First-principles data

HSEsol run on Sr2HfS4 (Pbam) finished: calculated minimum direct band gap = 2.26 eV, density = 4.73 g/cm^3, energy above the convex hull of competing phases = 19 meV per atom
HSE06 hybrid DFT run on pyrite-type RuS2 (Pa-3) finished: calculated minimum direct band gap = 2.11 eV; vs experimental value: smallest direct gap 1.85 eV
HSE06 hybrid DFT run on La2Ca3SrSb2O12 (P1) finished: calculated minimum direct band gap = 6.00 eV, calculated Eg^SOC = 5.76 eV, density = 5.52 g/cm^3, energy above the convex hull of competing phases = -14 meV per atom
HSE06 hybrid DFT run on CuGeAsSe (Pmn21) finished: calculated minimum direct band gap = 0.34 eV, calculated Eg^SOC = 0.31 eV
HSE06 hybrid DFT run on MgCaGeO4 olivine finished: calculated minimum direct band gap = 5.53 eV, calculated Eg^SOC = 5.53 eV
HSE06 hybrid DFT run on Cu2LiPS4 (Pmn21) finished: calculated minimum direct band gap = 2.85 eV
HSE06 hybrid DFT run on BaGeSi3O9 (P-6c2) finished: calculated minimum direct band gap = 6.21 eV
HSE06 hybrid DFT run on Li2CaGeO4 (lithium calcium germanate) (I-42m) finished: calculated minimum direct band gap = 6.23 eV, calculated Eg^SOC = 6.17 eV
HSE06 hybrid DFT run on M-fergusonite samarium tantalate (remark: 4f levels left out) finished: calculated minimum direct band gap = 5.86 eV; vs experimental value: optical gap 3.68 eV (diffuse reflectance)
HSE06 hybrid DFT run on stillwellite-(Ce) (CeSiBO5) finished: calculated minimum direct band gap = 4.69 eV
HSE06 hybrid DFT run on HfCuTlS3 (Cmcm) finished: calculated minimum direct band gap = 1.80 eV, density = 6.90 g/cm^3, energy above the convex hull of competing phases = -52 meV per atom
HSE06 hybrid DFT run on MgAg2GeO4 (I-4) finished: calculated minimum direct band gap = 2.19 eV
HSE06 hybrid DFT run on In2Cs2Sb3 (P21/c) finished: calculated minimum direct band gap = 1.48 eV, calculated Eg^SOC = 1.37 eV
HSE06 hybrid DFT run on Li2GeO3 (lithium metagermanate) (Cmc21) finished: calculated minimum direct band gap = 5.78 eV, calculated Eg^SOC = 5.71 eV, density = 3.50 g/cm^3, energy above the convex hull of competing phases = -37 meV per atom; vs experimental value: optical gap 6.0 eV, density 3.53 g/cm³ (294 K)
HSE06 hybrid DFT run on KCaF3 (potassium calcium fluoride) (Pm-3m) finished: calculated minimum direct band gap = 8.53 eV; vs experimental value: KCaF3 (Pnma): band gap 10.86 eV
HSE06 hybrid DFT run on SnSe2 (tin diselenide) (I-42d) finished: calculated minimum direct band gap = 2.00 eV, calculated Eg^SOC = 1.90 eV; vs experimental value: SnSe2 (CdI2 type (C6), P-3m1): band gap 1.0 eV (indirect); SnSe2 (CdI2 type, P-3m1): smallest direct gap 1.62 eV (single crystal, 300 K, forbidden direct transitions, optical absorption edge)
HSE06 hybrid DFT run on MoSr4O6 (R-3c) finished: calculated minimum direct band gap = 1.81 eV
HSE06 hybrid DFT run on CoTi2O5 (cobalt dititanate) (Cmcm) finished: calculated minimum direct band gap = 3.27 eV, density = 4.29 g/cm^3, energy above the convex hull of competing phases = -12 meV per atom
HSE06 hybrid DFT run on SiTe (silicon monotelluride) (R3m) finished: calculated minimum direct band gap = 0.47 eV, calculated Eg^SOC = 0.10 eV; vs experimental value: SiTe (amorphous): optical gap 1.24 eV (mobility edge to mobility edge transition, pump-probe reflectivity)
HSE06 hybrid DFT run on MgDyCsTe3 (Cmcm) (remark: 4f levels left out) finished: calculated minimum direct band gap = 2.48 eV
HSE06 hybrid DFT run on AgGdSe2 (R-3m) finished: calculated minimum direct band gap = 2.47 eV, calculated Eg^SOC = 2.35 eV
HSE06 hybrid DFT run on Al2Mg2S5 (P-3m1) finished: calculated minimum direct band gap = 3.20 eV
HSE06 hybrid DFT run on zinc-blende magnesium sulfide finished: calculated minimum direct band gap = 4.53 eV
HSE06 hybrid DFT run on InSe3 (P1) finished: calculated minimum direct band gap = 1.54 eV, calculated Eg^SOC = 1.38 eV
r2SCAN meta-GGA run on CaPb(BO3)2 (R-3) finished: calculated minimum direct band gap = 3.06 eV
HSE06 hybrid DFT run on Ba3Si2As4 (C2/c) finished: calculated minimum direct band gap = 1.46 eV, calculated Eg^SOC = 1.35 eV, density = 4.62 g/cm^3, energy above the convex hull of competing phases = -20 meV per atom
HSE06 hybrid DFT run on β-GeSe2 (P21/c) finished: calculated minimum direct band gap = 2.44 eV, calculated Eg^SOC = 2.37 eV; vs experimental value: band gap 2.74 eV (at an unstated temperature), band gap 2.5 eV (crystalline)
HSE06 hybrid DFT run on In2MnHg4Te8 (I-4m2) finished: calculated minimum direct band gap = 1.17 eV
HSE06 hybrid DFT run on Cu2ThP2 (P-3m1) finished: calculated minimum direct band gap = 0.98 eV, calculated Eg^SOC = 0.35 eV
HSE06 hybrid DFT run on CdAg2GeSe4 (Pc) finished: calculated minimum direct band gap = 1.27 eV
HSE06 hybrid DFT run on PbSb2O6-type calcium metaantimonate (P-31m) finished: calculated minimum direct band gap = 5.24 eV, density = 5.23 g/cm^3, energy above the convex hull of competing phases = -98 meV per atom
HSE06 hybrid DFT run on AgNO2 (silver nitrite) (Imm2) finished: calculated minimum direct band gap = 3.14 eV, calculated Eg^SOC = 2.65 eV